Calculated properties

1. trilithium tantalate (C2/m, no. 12): r2SCAN volume 9.3 Å3/atom [measured: Li3TaO4 (C2/c): volume = 9.43 Å³/atom (293 K, diffraction)]